Calculated properties

TPSS gives AgNaBr2 (P3m1) (in the unit cell of NaAgCl2) a direction-averaged hole mass m_h (harmonic mean) of 0.919 m0.
DFT (LDA) predicts that TiSiO4 (P-6m2) (+2% strain applied along the [1-100] axis) (remark: doubtful) has a direction-averaged hole mass m_h (harmonic mean) of 1.672 m0.
In experiments on GeS (Pnma), the hole mass is 1.59 m_e (orthorhombic layered, along b, 77 K, ARPES). optB88-vdW gives orthorhombic GeS (remark: doubtful) a direction-averaged hole mass m_h (harmonic mean) of 0.573 m0.
RPBE predicts that BaAl2SnO6 (R32) has a direction-averaged hole mass m_h (harmonic mean) of 1.145 m0.
DFT (LDA) predicts that Al2PAs (F-43m) has a direction-averaged hole mass m_h (harmonic mean) of 0.274 m0.
DFT-PBEsol predicts that MgHgS2 (R3m) has a direction-averaged hole mass m_h (harmonic mean) of 0.254 m0, a Hill-averaged shear modulus G_H of 16.32 GPa, an E_VRH of 44.78 GPa, an elastic stiffness coefficient c11 of 88.36 GPa and an elastic stiffness coefficient c12 of 49.58 GPa.
DFT (LDA) predicts that vacancy-ordered double perovskite PdCs2Cl6 (remark: doubtful) has a direction-averaged hole mass m_h (harmonic mean) of 2.352 m0.
DFT-PBE predicts that β-TaNO (+1% strain applied along the [100] axis) (remark: doubtful) has a direction-averaged hole mass m_h (harmonic mean) of 1.173 m0.
mBJ gives InGa2N3 (R3) a direction-averaged hole mass m_h (harmonic mean) of 0.526 m0.
rev-vdW-DF2 predicts that IF3 (Cmc21) (shear strain of +4.5% between the [001] and [010] directions) has a direction-averaged hole mass m_h (harmonic mean) of 1.447 m0, an E_strain of 0.980 meV atom⁻¹ and a shear stress τ of 0.387 GPa.
DFT (r2SCAN) gives Lu4AlNbO10 (Cc) a direction-averaged hole mass m_h (harmonic mean) of 4.411 m0.
DFT-PBE gives ZnLiPO4 (I-4) (+1% strain applied along the [001] axis) a direction-averaged hole mass m_h (harmonic mean) of 2.774 m0.
mBJ predicts that Sn3SiO8 (R-3) has a direction-averaged hole mass m_h (harmonic mean) of 2.447 m0.
DFT-PBE gives Hf2PbCaO6 (P4/mmm) (remark: doubtful) a direction-averaged hole mass m_h (harmonic mean) of 1.877 m0.
r²SCAN+D4 predicts that AlGa3O6 (R3) (+1.6% isotropic strain within the (0001) plane) has a direction-averaged hole mass m_h (harmonic mean) of 1.707 m0, an E_strain of 7.911 meV atom⁻¹ and an average in-plane stress (tensile positive) of 8.248 GPa.
LAK gives Cs2Ge2Br3I3 (Cm) a direction-averaged hole mass m_h (harmonic mean) of 0.048 m0.
DFT-PBE gives VSrKO4 (Pnma) (+3% isotropic strain within the (100) plane) (remark: doubtful) a direction-averaged hole mass m_h (harmonic mean) of 2.748 m0.
Experimentally, unstrained MoS2 (2H, P63/mmc) has a hole mass of 0.8 m_e (in the basal plane, 20 K, ARPES). optB88-vdW gives MoS2 (R3m) (in the unit cell of MoSe2) a direction-averaged hole mass m_h (harmonic mean) of 0.808 m0.
DFT-PBEsol predicts that LaNaCs2Cl6 (P4/mmm) (at 8 GPa) (remark: doubtful) has a direction-averaged hole mass m_h (harmonic mean) of 3.342 m0.
DFT (LDA) predicts that MgSn5O6 (P4mm) has a direction-averaged hole mass m_h (harmonic mean) of 1.494 m0.
DFT-PBE gives AlBN2 (P3m1) (at 5 GPa) a direction-averaged hole mass m_h (harmonic mean) of 0.913 m0.
DFT-PBE gives a sheet of In3GaSe4 (+2.4% uniaxial strain in its plane, at right angles to a shortest lattice vector) (remark: doubtful) a direction-averaged hole mass m_h (harmonic mean) of 2.529 m0.
DFT-PBE predicts that Al6N5P (Cm) (-2% isotropic strain within the (001) plane) (remark: doubtful) has a direction-averaged hole mass m_h (harmonic mean) of 0.381 m0.
r²SCAN+SOC gives Ti2SnPb3O9 (Cm) (+0.5% strain applied along the [010] axis) a direction-averaged hole mass m_h (harmonic mean) of 0.681 m0, an E_strain of 0.226 meV atom⁻¹ and an axial stress under uniaxial loading (tensile positive) of 1.052 GPa.